HSE06 ΔSCF on r2SCAN+rVV10 geometries gives an N atom (bonded to 2 C and Zr, and to Al of the surface; one of 3 alike) of intact adsorbed Zr(NMe2)4 on clean (0001) face of Al₂O₃ in the alpha phase (coverage 0.73 per nm²) (remark: its lab check passed, but had no case like this) a N 1s BE (vs. E_vac of the adsorbate-free surface, one-point calibration to experiment) of 403.72 eV. r2SCAN+rVV10//rev-vdW-DF2 predicts that the reaction 5 Al(CH3CH(CH2)CH3)3(g) + 2 Co(CO)3(NO)(g) → Co2Al5(s) + 15 CH3C(CH2)CH3(g) + 6 CO(g) + 15/2 H2(g) + 2 NO(g) (remark: this method missed its lab check, putting depositions too far uphill) has a ΔE_rxn (electronic) of 16.04 eV, a ΔrG at 200 °C, pi = 1 bar for every gas of -2.62 eV, a ΔrG at 300 °C, pi = 1 bar for every gas of -5.98 eV and a ΔrG at 400 °C, pi = 1 bar for every gas of -9.33 eV. PBEsol ΔSCF on HSE06 geometries gives an O atom (bonded to 1 Al at 1.75 Å and 2 In at 2.05 to 2.09 Å; 0.3 Å into the InP from the interface) in a stack of overlayer of Al₂O₃ on (001)-oriented InP terminated by indium atoms (remark: atoms' shifts narrowly missed their lab check; one small model of the interface; includes this model's interface dipole) an O 1s binding energy shift relative to the average inside the amorphous Al₂O₃ of -0.78 eV, an initial-state component of the oxygen 1s chemical shift from the mean peak position inside the amorphous Al₂O₃ of 0.25 eV and a final-state screening component of the O 1s XPS shift from the mean line in the bulk-like region of the amorphous Al₂O₃ of -1.03 eV. PBE0-D3(BJ)//ωB97X-D3(BJ) gives the gas-phase ion-pair formation e⁻ + InMe2Br → InMeBr⁺ + CH3⁻ + e⁻ (remark: not checked against measurements) an Eth (thermochemical, 0 K) of 9.44 eV. PBEsol + Boltzmann transport with a constant mean free path gives hexagonal MoP (r2SCAN structure) (remark: the same calculation in r2SCAN missed its lab check; the mean Hall coefficient's sign depends on the scattering that is assumed) an ordinary low-field Hall coefficient RH for B ∥ a at 295 K (negative for electrons) of 1.66 ×10⁻¹⁰ m³/C, a low-field ordinary RH (295 K, H ∥ c) of -2.18 ×10⁻¹⁰ m³/C and an ordinary ⟨RH⟩ (295 K, B → 0, orientation average) of 0.379 ×10⁻¹⁰ m³/C. rev-vdW-DF2 predicts that CHC adsorbed on Rh(111) precovered with 4.0 I per nm² (1.01 nm² cell) has a q_ads (Bader) of -0.46 e, an adsorption-induced work function change of -0.04 eV and a maximum harmonic vibrational wavenumber of the adsorbate of 3051 cm^-1. RPBE//r2SCAN+rVV10 gives the etch step (*Ge)2GeCl2 + H(g) → (*Ge)GeHCl2 + *Ge• (H• breaking the Ge-Ge back bond; once the site has reacted with 1 Cl2) on Ge(100)-(2×1):Cl with one Cl on each dimer atom (1.28 nm² cell) (remark: not checked against measurements; includes the strain of a crowded layer; its electronic state is in doubt) an energy change from the separated reactants to the product of -1.83 eV and a reaction energy from the separated reactants to the product, at the best site found of -1.99 eV. transition-state theory on r2SCAN+rVV10 gives the reaction BCl3 → BCl2* + Cl* (with further changes of bonds, opening one of the surface's Si-Ge bonds) on Cl-terminated Si₀.₅Ge₀.₅(100)-(2×1) (one Cl per dimer atom) (1.22 nm² cell, gas at 10 Pa) (remark: this method missed its lab check on sticking probabilities; one random arrangement of the alloy; other bonds change too) a base-10 logarithm of the reverse rate coefficient in s⁻¹ at 250 °C of 5.9. transition-state theory on rev-vdW-DF2//r2SCAN+rVV10 predicts that the reaction HfCl4 → HfCl3* + Cl* at a full inhibitor layer of methanethiol (bound by MeSH → CH3S* + ½ H2; 8.1 per nm²) on bare W(110) (1.48 nm² cell, gas at 10 Pa) (remark: not checked against measurements; a product has no bond to the surface, and might desorb; other bonds change too; the inhibitors move aside, over an unknown barrier; the product can fall back, so it assumes a further step that takes 1 s; with estimated vibrations) has a log10 of net reaction events per site per second at 150 °C, disregarding competing reactions of -6.0, a log10 of net reaction events per site per second at 250 °C, disregarding competing reactions of -7.5 and a log10 of net reaction events per site per second at 350 °C, disregarding competing reactions of -8.5. ωB97M-V/SMD//B3LYP-D4 predicts that the first saddle point on the pathway for aqueous-phase Si–N cleavage by H₃PO₄ in a Si(NH₂)₂F–NHSiH₃ cluster representing silicon nitride (6 further explicit waters, etchant at 1 mol/L, associative path; at this point: Si-O forms) has a Wiberg bond index of the Si–N bond to the leaving group of 0.83, an IAO charge on the central Si atom of 1.89 e, an IAO partial charge of the leaving nitrogen atom of -1.20 e and a Si-O WBO (bond being formed) of 0.05. r²SCAN gives tetragonal (P42/nmc) HfO2 with Y on 12.5% of the cation sites and compensating vacancies on 3.12% of the O sites, with the dopants clustered on neighbouring sites (stress-free, Hf28Y4O62 cell) (remark: not checked against measurements; the tetragonal cell is distorted, and is tetragonal only on average) a shortest edge length of the pseudo-cubic unit cell of 5.093 Å, a middle pseudocubic lattice parameter of 5.117 Å and a max(apc, bpc, cpc) of 5.193 Å. When IrSi (Pnma) is measured, the work function is 5.08 eV (photoemission in UHV). optB88-vdW//rev-vdW-DF2 gives the (011) surface of IrSi in Pnma (outer planes as cut: Ir2/Si2/Si2/Ir2 at depths of 0.0/0.8/1.9/2.7 Å, axes: 5.6 × 3.3 × 6.3 Å) (remark: not checked against measurements) a work function of 4.96 eV.